DFT results

MoCo4Pt (F-43m)
functional: r2SCAN meta-GGA
remark: doubtful
electronic density of states near the Fermi level (within about 0.2 eV): 1.173 states/eV per atom
spin polarization near EF: -52.22 %
largest on-site spin moment: 1.888 μ_B
M_orb for the most magnetic atomic species: 0.063 μ_B

Au6 Ti1 Y1 (Pmm2)
functional: r2SCAN meta-GGA
atomic volume: 18.3 Å3/atom

La3S4 (I-43d)
functional: DFT (PBEsol)
polycrystalline Poisson's ratio ν (Hill average): 0.296
longitudinal wave velocity of the polycrystalline aggregate: 4.940 km s⁻¹
shear sound speed (polycrystalline): 2.658 km s⁻¹
θD from elastic constants: 311.6 K
measured: Debye temperature 227 K (calorimetric, low-temperature heat capacity)

tungsten (Fm-3m)
functional: HSE06 hybrid DFT
calculated band gap: 0.00 eV
measured: W (Im-3m): band gap 0 eV (a metal, no gap)

Ca2Co2CuO5 (Amm2)
functional: HSE06 hybrid DFT
remark: doubtful: the cells may be in different spin or electronic states, so their differences needn't come from the stated change
net spin moment: 0.30 μB per atom

In7 Pt4 Rh2 Sn1 (Pm)
functional: HSE06 hybrid DFT
electronic density of states near the Fermi level (within about 0.4 eV): 0.393 states/eV per atom

Ge6 Ni7 Zr4 (Im-3m)
functional: PET-OMat-S (machine-learned potential)
G_Hill: 60.54 GPa
isotropic Young's modulus in the Voigt–Reuss–Hill (VRH) scheme: 160.5 GPa
second-order elastic constant C11: 225.0 GPa
second-order elastic constant C12: 117.8 GPa
second-order elastic constant C44: 65.65 GPa
polycrystalline Poisson's ratio ν (Hill average): 0.326

ordered Mg0.5Cd0.25Zn0.25O (P3m1), under biaxial strain of +1.2% in the (0001) plane
functional: r2SCAN meta-GGA
atomic volume: 13.0 Å3/atom